First-principles data

Sc4GeO8 (C2/m); SevenNet-l3i5+D3(BJ) (machine-learned potential); K<sub>0</sub>: 124 GPa
tetragonal ordered Sn<sub>0.0625</sub>Ge<sub>0.0625</sub>Si<sub>0.875</sub> (P-42m); PET-OMAD-S (machine-learned potential); K<sub>0</sub>: 82 GPa
trigonal SnC<sub>9</sub>Si<sub>6</sub> (P3m1); PET-MAD-S 1.6 (machine-learned potential); K<sub>0</sub>: 167 GPa
cubic ordered Mg<sub>0.75</sub>Cd<sub>0.25</sub> (Pm-3m), in the unit cell of Mg<sub>3</sub>Tm; PBEsol; K<sub>0</sub>: 18 GPa
tetragonal InAl<sub>2</sub>Sb<sub>3</sub> (I-4m2); PBEsol; K<sub>0</sub>: 50 GPa
rocksalt ScN; LDA; K<sub>0</sub>: 221 GPa; vs experimental value: bulk modulus 221 GPa (powder, synchrotron XRD in a diamond anvil cell to 53.9 GPa)
trigonal CdMg<sub>3</sub>S<sub>2</sub>Se<sub>2</sub> (P3m1), at a pressure of 8 GPa; r2SCAN; K<sub>0</sub>: 85 GPa
cubic GeS (Fm-3m); r2SCAN; K<sub>0</sub>: 68 GPa; vs experimental value: GeS (alpha-SnS type, Pnma): bulk modulus 40.7 GPa
rhombohedral La<sub>2</sub>LuInO<sub>6</sub> (R3); MACE-MPA-0 (machine-learned potential); K<sub>0</sub>: 121 GPa
NbGe3 (Pm-3n); PET-OMat-S (machine-learned potential); K<sub>0</sub>: 113 GPa
Hf5SiN8 (F-43m); PBEsol; K<sub>0</sub>: 238 GPa
cubic Cs<sub>3</sub>Bi (Fm-3m); PBEsol; K<sub>0</sub>: 10 GPa
hcp Ti; r2SCAN; K<sub>0</sub>: 118 GPa; vs experimental value: bulk modulus 105.1 GPa (α (hcp))
rhombohedral In<sub>4</sub>TeSe<sub>2</sub>S (R3m); PET-MAD-S 1.6+D3(BJ) (machine-learned potential); K<sub>0</sub>: 29 GPa
rhombohedral SnCSi<sub>6</sub> (R3m); PBE; K<sub>0</sub>: 92 GPa
orthorhombic V<sub>3</sub>WSi<sub>8</sub> (Immm); MACE-MPA-0 (machine-learned potential); K<sub>0</sub>: 210 GPa
L12 Fe3Pt (Pm-3m); EAM (force field); K<sub>0</sub>: 159 GPa
trigonal ordered Sn<sub>0.5</sub>Si<sub>0.5</sub>C (P3m1), in the unit cell of PbSiC<sub>2</sub>; PBEsol; K<sub>0</sub>: 123 GPa
Sc3La (Fm-3m); PBE; K<sub>0</sub>: 46 GPa
B2 HfRu (Pm-3m); AM05; K<sub>0</sub>: 217 GPa
tetragonal WS<sub>3</sub> (P4/nmm); PET-OMAD-S (machine-learned potential) (remark: doubtful: it relaxed to a cell whose proportions differ from the given one's by over 8%); K<sub>0</sub>: 24 GPa
monoclinic ordered NbW<sub>0.5</sub>Mo<sub>0.5</sub> (P2/m); LDA; K<sub>0</sub>: 252 GPa
orthorhombic MgCdZn<sub>2</sub>O<sub>4</sub> (Amm2); PBE; K<sub>0</sub>: 104 GPa
orthorhombic YLuZr<sub>2</sub>O<sub>7</sub> (Imma); MACE-MPA-0 (machine-learned potential); K<sub>0</sub>: 167 GPa
cubic Cu<sub>2</sub>S (Pn-3m); PBE+U; K<sub>0</sub>: 55 GPa
monoclinic ordered AlP<sub>0.5</sub>As<sub>0.5</sub> (Cm); PET-OMat-S+D3(BJ) (machine-learned potential); K<sub>0</sub>: 81 GPa
rocksalt KCl (Fm-3m); r2SCAN+rVV10; K<sub>0</sub>: 21 GPa; vs experimental value: bulk modulus 17.4 GPa (ultrasonic)
orthorhombic In<sub>3</sub>BP<sub>2</sub>As<sub>2</sub> (Pmm2); PET-OMAD-S (machine-learned potential); K<sub>0</sub>: 69 GPa
wurtzite AlN (P6<sub>3</sub>mc); MEAM (force field); K<sub>0</sub>: 236 GPa; vs experimental value: bulk modulus 208 GPa (wurtzite)
cubic PdZnAl (F-43m); MACE-MPA-0 (machine-learned potential); K<sub>0</sub>: 88 GPa
rhombohedral ordered AlP<sub>0.6</sub>As<sub>0.4</sub> (R3m); GFN1-xTB (tight binding); K<sub>0</sub>: 69 GPa
tetragonal NaLaHf<sub>2</sub>O<sub>6</sub> (P4/mmm); MACE-MPA-0+D3(BJ) (machine-learned potential); K<sub>0</sub>: 179 GPa